[PBE] SnGeSeTe in R3m: calculated smallest valence-to-conduction band gap at the same k-point = 0.411 eV
[PBEsol] alpha-titanium aluminium carbide 312, +3% uniaxial strain parallel to [0001]: average volume per atom = 12.7 Å^3/atom
[PBEsol] LuWAs3 in R-3c: average volume per atom = 20.7 Å^3/atom
[r2SCAN] LiPbBi in F-43m (remark: without LO-TO splitting): highest optical phonon frequency at Γ = 165 cm⁻¹
[PET-OMat-S (machine-learned potential)] silicon dioxide in Ima2, +1.5% biaxial strain parallel to (001): energy relative to the unstrained structure = 3.219 meV atom⁻¹, average of the two in-plane principal stresses (tension taken as positive) = 1.828 GPa
[PBE+U] Mn2CuTa2O8 in P-1: largest local magnetic moment (spin contribution) = 4.580 Bohr magnetons
[CHGNet 0.3.0 (machine-learned potential)] hexagonal cadmium(II) selenide: average volume per atom = 29.9 Å^3/atom; vs expt.: volume = 28.05 Å³/atom (diffraction)
[r2SCAN] SnSi3O8 in C2/m, biaxially strained by +1% in the (100) plane, cell otherwise fixed: orientationally averaged effective hole mass (harmonic average) = 1.347 mₑ, energy relative to the unstrained structure = 3.535 meV atom⁻¹, average of the two in-plane principal stresses (tension taken as positive) = 6.992 GPa
[PBEsol] Pb4Zr2Sb2O13 in Imm2: calculated VBM–CBM gap = 1.50 eV
[rSCAN] half-Heusler HfPtGe in F-43m: orientationally averaged effective hole mass (harmonic average) = 0.309 mₑ, shear modulus (VRH average) = 68.45 GPa, Young's modulus (Voigt–Reuss–Hill average) = 180.5 GPa, elastic stiffness constant C11 = 230.2 GPa, elastic stiffness constant C12 = 133.9 GPa
[PBEsol] Tl2ClI in R-3m, at the lattice parameters of K2ClI (remark: without LO-TO splitting): highest optical phonon frequency at Γ = 112 cm⁻¹
[PBEsol] TiSe2, sheet, -1.5% biaxial strain in its plane (remark: without LO-TO splitting): highest optical phonon frequency at Γ = 319 cm⁻¹
[PBEsol] Co4B3 in C2/c: total magnetic moment per atom = 0.13 Bohr magnetons per atom
[Stillinger-Weber (force field)] Zn2STe in R3m, +0.8% biaxial strain in the (0001) plane: softest optical mode frequency at q = 0 (negative if unstable) = 84.82 cm⁻¹
[PBEsol] GaAlPSb in Pmm2: K_0 = 66 GPa
[PBEsol] Zr2Ag in I4/mmm: N(E) within ~0.2 eV of E_F = 0.621 states/eV per atom, average band velocity magnitude at E_F = 4.180 10⁵ m/s, Drude plasma energy ħω_p averaged over directions = 4.150 eV, unscreened plasma energy in the basal plane = 3.972 eV, free-carrier plasma energy in the c direction = 4.486 eV, mean ρ_0 × λ over crystal directions = 14.14 10⁻¹⁶ Ω m²
[PBEsol] alpha-SnSe in Pnma: calculated smallest valence-to-conduction band gap at the same k-point = 0.599 eV; vs expt.: smallest direct gap = 1.05 eV (orthorhombic layered Pmcn, 300 K, polarised white-light reflection/transmission)
[PET-MAD-S 1.6 (machine-learned potential)] Y2PF3 in Cmmm, P = 4 GPa: average volume per atom = 22.6 Å^3/atom
[GLLB-SC] rutile SnO2 in P42/mnm, +2% biaxial strain in the (001) plane: calculated VBM–CBM gap = 2.40 eV; vs expt.: SnO2 (P42/mnm): band gap = 3.5 eV (n-type electrode)
[PBEsol] Na2AgI3 in P-3m1: orientationally averaged effective hole mass (harmonic average) = 0.842 mₑ, shear modulus (VRH average) = 9.74 GPa, Young's modulus (Voigt–Reuss–Hill average) = 25.69 GPa, elastic stiffness constant C11 = 36.12 GPa, elastic stiffness constant C12 = 18.61 GPa
[PBEsol] rock-salt YS in Fm-3m, at 0.5 GPa: N(E) within ~0.2 eV of E_F = 0.434 states/eV per atom, average band velocity magnitude at E_F = 9.068 10⁵ m/s, Drude plasma energy ħω_p averaged over directions = 6.991 eV, mean ρ_0 × λ over crystal directions = 9.702 10⁻¹⁶ Ω m²
[r²SCAN+rVV10] rhombohedral tin monotelluride: average volume per atom = 32.2 Å^3/atom; vs expt.: SnTe (Fm-3m): volume = 31.45 Å³/atom (diffraction)
[r2SCAN] Si2GeO6 in C222, at 5 GPa: electron band mass = 0.54 mₑ
[PET-MAD-S 1.6+D3(BJ) (machine-learned potential)] YSc2InN4 in R-3m: elastic stiffness constant C44 = 111.5 GPa, Poisson's ratio (Hill) = 0.222, polycrystalline longitudinal elastic wave velocity v_l = 7.697 km s⁻¹, shear sound speed (polycrystalline) = 4.600 km s⁻¹, Debye temperature (elastic) = 656.7 K